Computed values

- half-Heusler LiAuSb: DFT-PBE cell volume per atom 21.7 A^3/atom
- Cs2Sn3S6 (C2/m): DFT (r2SCAN) computed band gap 0.85 eV
- Ba3PdGa5 (P-62m): DFT-PBEsol E_form -0.50 eV atom⁻¹
- 3R β-In2Se3: r²SCAN, of the electrons alone, at long wavelengths birefringence Δn 0.022, refractive index 3.195
- LaNi5H3 (P6mm): DFT (r2SCAN) density 7.60 g/cc, formation energy with respect to competing phases 120 meV/atom, cohesive energy per atom 4.00 eV atom⁻¹, Fermi-level density of states 0.59 per eV per atom
- Tl2NiSe2 (Pbam): r²SCAN+rVV10, for the best-conducting or the mean polarisation ħω at interband Im ε = 1 (best-conducting or mean polarization) 0.63 eV
- Lu3In3SnTe7 (R3): r²SCAN+rVV10 cell volume per atom 31.9 A^3/atom
- Y3Se4 (Pm-3m): DFT (r2SCAN) electrical resistivity at 300 K 31.9 uOhm cm
- Zr3Bi (Pm-3n): DFT (r2SCAN) E_form -0.27 eV atom⁻¹
- LuMgPd2 (Fm-3m): DFT-PBEsol E_form -0.81 eV atom⁻¹
- Sr2Pd (I4/mmm): DFT (r2SCAN) electrical resistivity due to phonon scattering at room temperature in the direction of highest conductivity, calculated with r²SCAN 13.76 uOhm cm, resistivity anisotropy ρ_max/ρ_min (r2SCAN) 1.79, phonon-limited resistivity at 77 K from the Ziman formula (r2SCAN) 4.46 uOhm cm, phonon-limited (1/ρ)(dρ/dT) at room temperature from r2SCAN 0.34 % per K, Drude relaxation time at room temperature (r2SCAN) 24.3 fs, Drude plasma frequency calculated with r2SCAN 3.21 eV
- Rb2LiCl3 (P4/nmm): hybrid DFT (HSE06) computed band gap 6.34 eV
- Pd2AlGe (Fm-3m): DFT (r2SCAN) E_form -0.50 eV atom⁻¹
- Rb2BiCl3F2 (P21/m): r²SCAN+rVV10 net spin moment 0.00 μB/atom
- CuBr (P4/nmm): DFT (r2SCAN) Fröhlich electron–LO-phonon coupling constant α for the conduction band 2.02, binding energy of the large electron polaron 27.9 meV, Fröhlich coupling constant for holes 4.80, large hole polaron binding energy 69.3 meV, average energy of the polar LO modes 13 meV, high-frequency dielectric constant ε∞ used in the polaron model 4.35
- Nb6RhIn (Pm-3): isotropic Eliashberg theory in r²SCAN Tc (isotropic Migdal–Eliashberg) 15.3 K
- YHCl (P4/nmm): r²SCAN+rVV10 cell volume per atom 16.8 A^3/atom
- Na9Li16Lu6Ir5 (P4mm): DFT (r2SCAN) (remark: the magnetic order is undecided) net spin moment 0.01 μB/atom
- MoGeSi (I4mm): DFT (r2SCAN) E_form -0.25 eV atom⁻¹
- TiRuB (P-62m): PET-OMAD, Reuss's bound at 300 K (on a structure that the potential relaxed and DFT didn't) bulk modulus in the Reuss approximation at room temperature computed with a machine-learned force field 224 GPa
- Hf5CN4 (R-3m): DFT (r2SCAN) width of the photon-energy range with indefinite permittivity 0.00 eV, chroma 34, lightness index L* 94, a* value -7, b* color value (+ yellow, − blue) 33, plasma energy (minimum over polarisation directions) 6.90 eV
- antifluorite K2Se, temperature: 600, doping: 21: r²SCAN's bands with r²SCAN+rVV10's correction to the gap (with spin-orbit coupling) computed band gap with SOC (negative for band overlap) 2.40 eV
- Pt3In (I4/mmm): DFT (r2SCAN) ρ(300 K) for 8 nm × 8 nm wire from r2SCAN 22.9 uOhm cm
- TlSe-type TlS: hybrid DFT (HSE06) computed smallest direct band-gap energy Eg,dir 1.48 eV, computed band gap including spin-orbit coupling 1.04 eV; vs observed: band gap 0.96 eV (single crystal, thermal gap from intrinsic conductivity normal to the cleavage plane); TlS (TlS II, α-NaFeO2 type, R-3m): optical gap 1.0 eV (298 K, metastable high-pressure phase, measured at ambient pressure; approximate, ±0.1 eV, optical absorption)
- AuCrSe4 (P2/m): DFT (r2SCAN) electron effective mass for density of states calculations 2.23 m0, electron effective mass in the lightest direction 0.45 m0, effective electron mass mn* in the direction of largest mass 3.11 m0, energy of the next band above the CBM at the same k-point, relative to the CBM 0.59 eV, density of states effective mass of holes mdh 0.54 m0, effective hole mass mh* along the direction of smallest mass 0.37 m0
- SnCl2F2 (P2/c): rev-vdW-DF2 cell volume per atom 22.8 A^3/atom
- RbBi2F7 (Cmcm): DFT (r2SCAN) (remark: without LO-TO splitting) highest optical phonon frequency at Γ 469 1/cm
- Ti2Al7C (R-3m), wavelength: 633, thickness: 10: DFT-PBEsol plasma energy (minimum over polarisation directions) 3.55 eV, 633 nm reflectivity 84 %, negative of the ratio of the real to the imaginary part of the permittivity at 633 nm 1.23, lightness index L* 94, a* value -2, b* color value (+ yellow, − blue) 3
- PdHgCd2 (I4/mmm): DFT (r2SCAN) density 11.70 g/cc, formation energy with respect to competing phases 69 meV/atom, cohesive energy per atom 1.86 eV atom⁻¹, Fermi-level density of states 0.30 per eV per atom
- BN (P6_3/mmc): hybrid DFT (HSE06) computed smallest direct band-gap energy Eg,dir 6.08 eV; vs observed: BN (hexagonal (h-BN), P63/mmc): smallest direct gap 6.45 eV (film, doped, 300 K, photocurrent excitation spectroscopy)
- BaB2O4 (R-3c), temperature: 300: Boltzmann equation in r²SCAN r2SCAN BTE mode-averaged phonon linewidth normalized by frequency at room temperature 8.8 %
- LuAsO4 (I4_1/amd): DFT (r2SCAN) E_form -2.56 eV atom⁻¹